formula, symmetry, system, expt., method, result
Bi1 K1 Na1 Nb1 O6, "Pmmm, no. 47", -, -, DFT-PBE, density 5.533 g cm⁻³; mean nearest-neighbour (NN) spacing 2.183 Å; a 4.109 Å; cell parameter along the b axis 5.780 Å; c-axis length 5.813 Å; average Bi-site bond length (6 nearest neighbors) 2.099 Å
hexagonal InGaO3, "P63/mmc, no. 194", uniaxial strain ε = -1.5% along [0001], unstrained InGaO3 (P63/mmc): volume = 11.42 Å³/atom (diffraction), DFT-PBE, cell volume per atom 12.1 Å^3/atom
B1 Ni6 Sn2, "P-62m, no. 189", -, -, DFT-r2SCAN, density of states at the Fermi level 0.481 states/eV per atom
potassium sodium iron arsenide (KNaFe4As4), "Cmmm, no. 65", opposite spins on successive (001) layers, -, r2SCAN+rVV10, DOS within ~0.2 eV of EF 0.534 states/eV per atom; electron spin polarization in an energy window around EF -5.58 %; maximum local spin moment 2.768 Bohr magnetons
Ni2InBi, P4mm, at 16 GPa, -, DFT-PBEsol, volume strain εV -10.91 %
ordered Si0.5Ge0.5, "Pmma, no. 51", +1.8% shear deformation between [010] and [100], -, DFT-PBE, mean nearest-neighbour (NN) spacing 2.406 Å; shortest bond length from Ge to its first coordination sphere 2.426 Å; longest center-to-vertex distance in the Ge coordination polyhedron 2.467 Å
strontium hafnium oxide (SrHfO3), "Pm-3m, no. 221", under an applied pressure of 20 GPa, -, DFT (LDA), lowest q = 0 optical phonon frequency ν_opt (minus sign if imaginary) -74.02 cm-1; average electronic part of the relative permittivity 4.408; polarization-averaged long-wavelength refractive index 2.099; birefringence n∥ − n⊥ relative to the optic axis 0.000
Cd5 Pb1 Se5 Te1, "Cm, no. 8", -, -, HSE06@PBE, calculated lowest direct bandgap 1.959 eV
Cl1 N1 Pb1 Zn1, "P3m1, no. 156", +1.5% (0001) biaxial strain, -, DFT (LDA), electron band mass 0.37 m_e
Zr6CAs5, C2/m, -, -, DFT-PBEsol, average As-site bond length (6 nearest neighbors) 2.730 Å
tantalum lead selenide (TaPbSe2), "P-6m2, no. 187", "uniaxial strain ∥ [11-20]: -3%, transverse dimensions constant", -, DFT-r2SCAN, "DOS within ~0.2 eV of EF 0.389 states/eV per atom; average Fermi velocity 5.465 10⁵ m/s; σ (uniaxial, tension positive) -4.425 GPa"
O3 Si1 Zn1, "C2/m, no. 12", -, -, DFT-PBE, electron band mass 0.31 m_e
normal spinel Mg2SnO4, "Fd-3m, no. 227", -, -, SevenNet-l3i5 (machine-learned potential), cell volume per atom 11.6 Å^3/atom
TiMo2NbSi4, Pmm2, -, -, DFT-PBEsol, DOS within ~0.2 eV of EF 0.509 states/eV per atom
wurtzite ZnS, "P63mc, no. 186", -, "band gap = 3.91 eV (2H, 2 K, gap at Gamma)", HSE06@PBE, calculated lowest direct bandgap 3.215 eV
aluminum nitride (AlN), "F-43m, no. 216", "(111) in-plane biaxial strain of +2%, no out-of-plane cell relaxation", "AlN (F-43m): static permittivity = 8.07 (film, from the ellipsometric dielectric function)", PW91, static dielectric constant ε0 9.0